Formula, Space group, System, Functional, Result, expt.
PtPd2NiGe4, No. 6, +1.5% uniaxial strain along [001], r²SCAN, lattice constant a 5.631 Å; lattice parameter b 3.573 Å; c-axis lattice parameter 6.214 Å; density 10.06 g/cm^3; nearest-neighbor distance averaged over all atoms 2.448 Å; shortest Ge nearest-neighbour distance 2.418 Å, -
CaMgSb, No. 139, -3% uniaxial strain along [001], r²SCAN, lattice constant a 4.482 Å; c-axis lattice parameter 15.65 Å; density 3.932 g/cm^3; nearest-neighbor distance averaged over all atoms 3.081 Å; shortest Sb nearest-neighbour distance 3.051 Å; longest Sb bond length in the first coordination shell 3.216 Å, -
Cd3ZnS3Te, P3m1, +1% uniaxial strain along [11-20], r²SCAN, lattice constant a 4.175 Å; c-axis lattice parameter 13.81 Å; density 4.956 g/cm^3; nearest-neighbor distance averaged over all atoms 2.508 Å; shortest Te nearest-neighbour distance 2.750 Å; longest Te bond length in the first coordination shell 2.817 Å, -
Tl2NbO3F, No. 107, -, r²SCAN, lattice constant a 3.951 Å; c-axis lattice parameter 15.19 Å; density 7.968 g/cm^3; nearest-neighbor distance averaged over all atoms 2.215 Å; longest Nb bond length in the first coordination shell 2.226 Å, -
Zr3AlN, No. 63, +1% uniaxial strain along [010], r²SCAN, lattice constant a 3.364 Å; lattice parameter b 11.66 Å; c-axis lattice parameter 8.963 Å; density 5.943 g/cm^3; nearest-neighbor distance averaged over all atoms 2.398 Å; shortest N nearest-neighbour distance 2.267 Å, "Zr3AlN (Cmcm): a = 3.369, b = 11.498, c = 8.982 Å (single crystal, single-crystal X-ray diffraction, on the paper's own axes)"
In8NAs7, No. 146, -, r²SCAN, lattice constant a 10.31 Å; c-axis lattice parameter 12.68 Å; density 6.221 g/cm^3; nearest-neighbor distance averaged over all atoms 2.494 Å; shortest As nearest-neighbour distance 2.598 Å; longest As bond length in the first coordination shell 2.785 Å, -
MgPb3S4, C2/m, -1% biaxial strain in the (001) plane, HSE06, lattice constant a 13.43 Å; lattice parameter b 4.036 Å; c-axis lattice parameter 7.249 Å; density 6.668 g/cm^3; nearest-neighbor distance averaged over all atoms 2.730 Å; shortest Mg nearest-neighbour distance 2.650 Å, -
SrZrN2, No. 122, at 4.5 GPa, HSE06, lattice constant a 5.815 Å; c-axis lattice parameter 7.945 Å; density 5.115 g/cm^3; nearest-neighbor distance averaged over all atoms 2.181 Å; shortest Sr nearest-neighbour distance 2.547 Å; longest Sr bond length in the first coordination shell 2.547 Å, -
La5Cd2Sn, No. 140, -3.6% biaxial strain in the (001) plane, r²SCAN, lattice constant a 8.502 Å; c-axis lattice parameter 14.21 Å; density 6.711 g/cm^3; nearest-neighbor distance averaged over all atoms 3.277 Å; longest La bond length in the first coordination shell 3.554 Å; out-of-plane strain ε⊥ for the (001) orientation 6.608 %, -
ScHf2VC4, No. 10, -, r²SCAN, lattice constant a 5.491 Å; lattice parameter b 3.201 Å; c-axis lattice parameter 5.548 Å; density 9.028 g/cm^3; nearest-neighbor distance averaged over all atoms 2.219 Å; conventional unit-cell parameter β 109.2 °, -
Lu3CuGeS7, No. 173, at 2.5 GPa, HSE06, lattice constant a 9.590 Å; c-axis lattice parameter 5.740 Å; density 6.433 g/cm^3; nearest-neighbor distance averaged over all atoms 2.325 Å; shortest S nearest-neighbour distance 2.176 Å; longest S bond length in the first coordination shell 2.224 Å, -
NiPd7B4, No. 8, -, r²SCAN, lattice constant a 9.353 Å; lattice parameter b 6.251 Å; c-axis lattice parameter 6.830 Å; density 9.473 g/cm^3; nearest-neighbor distance averaged over all atoms 2.065 Å; conventional unit-cell parameter β 132.0 °, -
C16H15, No. 2, at 2 GPa, r2SCAN+D3(BJ), lattice constant a 8.124 Å; lattice parameter b 7.581 Å; c-axis lattice parameter 8.579 Å; density 1.447 g/cm^3; nearest-neighbor distance averaged over all atoms 1.156 Å; shortest C nearest-neighbour distance 1.080 Å, "C16H15 (P-1): a = 8.157, b = 8.816, c = 9.173 Å (single crystal, 100 K, single-crystal X-ray diffraction, on the paper's own axes)"
Tl2SnF2Cl4, No. 12, -1% biaxial strain in the (001) plane, r2SCAN+rVV10, lattice constant a 8.923 Å; lattice parameter b 9.751 Å; c-axis lattice parameter 6.651 Å; density 5.450 g/cm^3; nearest-neighbor distance averaged over all atoms 2.397 Å; shortest Tl nearest-neighbour distance 2.924 Å, -
lithium niobite (LiNbO2), -, +3% uniaxial strain along [1-100], HSE06, lattice constant a 2.949 Å; c-axis lattice parameter 10.39 Å; density 5.706 g/cm^3; nearest-neighbor distance averaged over all atoms 2.103 Å; shortest Nb nearest-neighbour distance 2.119 Å; longest Nb bond length in the first coordination shell 2.155 Å, "unstrained LiNbO2 (P63/mmc): a = 2.921, c = 10.459 Å (diffraction)"
Nb5Cr, No. 65, -2% biaxial strain in the (001) plane, r²SCAN, lattice constant a 4.611 Å; lattice parameter b 13.06 Å; c-axis lattice parameter 3.303 Å; density 8.625 g/cm^3; nearest-neighbor distance averaged over all atoms 2.676 Å; shortest Nb nearest-neighbour distance 2.630 Å, -